Calculated properties

Sr3Ir2Ga2 [Pbcm] was studied in r²SCAN, where its Sr 4d partial density of states at the Fermi level per eV per Sr atom equals 0.23, its Ir 5d partial density of states at the Fermi level per eV per Ir atom equals 0.31, its Ga 4s partial density of states at the Fermi level per eV per Ga atom equals 0.024 and its Ga 4p partial density of states at the Fermi level per eV per Ga atom equals 0.49. Experiment gives CdP2 (P43212) a refractive index of 3.422 (single crystal, at 632.8 nm, in the basal plane, 293 K). Within r2SCAN shifted to the HSE06 gap, CdP2 [P21/c] is found to have an index of refraction for b-polarized light (589 nm) of 3.15, a refractive index at 589 nm at 32° to the c axis of 3.18 and a principal refractive index at 589 nm (44° from a) of 3.25. Within r²SCAN, CdSbS2Br [C2/m] is found to have an occupied S 3p band center relative to the valence band maximum of -2.47 eV, a 4p-projected electron count per Br site in the occupied bands of 5.6 and an occupied Br 4p band center relative to the valence band maximum of -1.83 eV. Hf4GeAs7 [Pm] was studied in r²SCAN, where its Fermi-level DOS including spin-orbit effects equals 0.18 per eV per atom.